Computed values

- MgNi₂In (space group P4/mmm): r2SCAN+SOC mean density of states in a window of roughly ±0.2 eV centred on E_F 0.593 states/eV per atom, Fermi-surface average of v_F 4.887 10⁵ m/s
- PbWF₆ (space group P312): SCAN+rVV10 mean density of states in a window of roughly ±0.2 eV centred on E_F 1.620 states/eV per atom
- MgTl₂ZnF₆ (space group Fm-3m): HISS+SOC average volume per atom 13.9 A^3/atom
- RuIrNiAl3 (space group P4mm): r²SCAN intrinsic resistivity at 300 K 7.7 uOhm cm
- Ga₃AlN₂P₂ (space group Cm), -0.75% uniaxial strain along [010]: B1WC theoretical min. direct gap 1.015 eV
- Ag₃ScIn₂Te₆ (space group C2): HSE06 average electron effective mass 0.27 m0
- MgAl₂SnO₆ (space group R3), +1.5% biaxial strain in the (0001) plane: MACE-MPA-0 (machine-learned potential) average volume per atom 10.3 A^3/atom
- VMn3In2C2 (space group P3m1): PBEsol+DMFT maximum dynamically screened moment of a d shell in the paramagnetic state 2.018 μ_B, instantaneous d-shell moment (maximum over sites) 2.665 μ_B
- Zr₂NbTiSi₄ (space group Pm): r²SCAN ΔE_f -0.82 eV atom⁻¹
- ordered Si₀.₅Ge₀.₁₂₅Sn₀.₃₇₅ (space group P2): PET-MAD-S 1.6 (machine-learned potential) Debye temperature Θ_D from the average sound velocity 316.8 K
- Sr₂In₂O₅ (space group I-42m): r²SCAN average volume per atom 16.1 A^3/atom [experiment: Sr2In2O5 (Ima2): volume 15.46 Å³/atom (diffraction)]
- Na2ZnO2 (space group I4/mmm): LDA average volume per atom 13.4 A^3/atom
- FeSn (space group Cmmm): PBEsol mean density of states in a window of roughly ±0.4 eV centred on E_F 0.922 states/eV per atom, spin polarization near E_F -36.63 %, largest local magnetic moment (spin contribution) 1.806 μ_B [experiment: FeSn (P6/mmm): ordered moment 1.55 μB (for Fe, 4.2 K)]
- ThOsH₆ (space group R-3m): SevenNet-l3i5 (machine-learned potential) (remark: without LO-TO splitting) highest phonon wavenumber at q = 0 (without LO–TO splitting) 2151 1/cm
- Li₂TlAlSe₂S₂ (space group C2): MACE-MPA-0 (machine-learned potential) average volume per atom 23.8 A^3/atom
- TiNiGa (space group I4mm): HSE06 (remark: without LO-TO splitting) highest phonon wavenumber at q = 0 (without LO–TO splitting) 269 1/cm
- NiSb₂ (space group Fm-3m), on the lattice of PtSb2: optB88-vdW (remark: without LO-TO splitting) highest phonon wavenumber at q = 0 (without LO–TO splitting) 92 1/cm
- BaNiSn2 (space group R-3m), on the lattice of BaPdSn2: r²SCAN lowest zone-center optical phonon frequency (negative if imaginary) 77.38 1/cm, 300 K lattice-scattering resistivity in the basal plane 22.84 uOhm cm, e-ph resistivity at room temperature (I ∥ c) 52.22 uOhm cm, electron-phonon coupling parameter 0.288, conduction-electron mean free path at room temperature 8.953 nm
- In₄BiSb₂Se (space group I-42m): HSE06 mean density of states in a window of roughly ±0.4 eV centred on E_F 0.249 states/eV per atom, largest normal-mode wavenumber at the simulation cell's Brillouin-zone center 167.5 1/cm
- Al₂BAs₃ (space group P3m1): r²SCAN lowest zone-center optical phonon frequency (negative if imaginary) 70.28 1/cm, directionally averaged lattice thermal conductivity κ_L at room temperature 35.53 W/mK, phonon thermal conductivity κ_ph in the plane normal to c at room temperature 37.00 W/mK, c-axis phonon thermal conductivity κ_ph at room temperature 32.59 W/mK, directionally averaged lattice thermal conductivity at room temperature without isotope scattering 35.72 W/mK
- Cs₂AuAs (space group Cmcm), +1.5% biaxial strain in the (001) plane: r²SCAN average volume per atom 37.5 A^3/atom
- Pb₃CdSSe₃ (space group Imm2), -0.5% biaxial strain in the (001) plane: rVV10 lowest zone-center optical phonon frequency (negative if imaginary) 27.21 1/cm
- SiGe (space group P63mc): HSE06 crystal density 3.913 g/cm³, mean NN distance 2.402 Å, unit-cell parameter a 3.921 Å, c 25.67 Å, mean distance between the germanium site and the 4 closest atoms 2.403 Å
- LaGeNO₂ (space group Imma): HSE06 average electron effective mass 0.56 m0
- LiFe₂Si (space group Fm-3m): PBEsol elastic stiffness constant C12 158.6 GPa, elastic stiffness constant C44 129.3 GPa, largest local magnetic moment (spin contribution) 1.208 μ_B, Poisson's ratio from the Hill-averaged bulk and shear moduli 0.330
- Mn₂N (space group Pnnm): BLYP magnetic moment 1.40 Bohr magnetons per atom
- TaCoCu₄ (space group F-43m), on the lattice of TaIrCu4: HSE06 (remark: doubtful: the cells may be in different spin or electronic states, so their differences needn't come from the stated change) lowest zone-center optical phonon frequency (negative if imaginary) 86.29 1/cm
- HfZr₂BC (space group C2/c): PET-OMAD-S (machine-learned potential) average volume per atom 15.9 A^3/atom
- TaV₂SiC₄ (space group P3m1), -1% biaxial strain in the (10-10) plane: r²SCAN (remark: without LO-TO splitting) highest phonon wavenumber at q = 0 (without LO–TO splitting) 762 1/cm
- Ti₂WRu (space group Fm-3m): HSE06 average volume per atom 14.9 A^3/atom
- wurtzite CdTe (space group P6₃mc), +1.5% biaxial strain in the (11-20) plane: Stillinger-Weber (force field) average volume per atom 35.1 A^3/atom [experiment: unstrained CdTe (F-43m): volume 34.01 Å³/atom (diffraction)]
- Pt2S2SeTe (space group P3m1): TM mean density of states in a window of roughly ±0.2 eV centred on E_F 0.208 states/eV per atom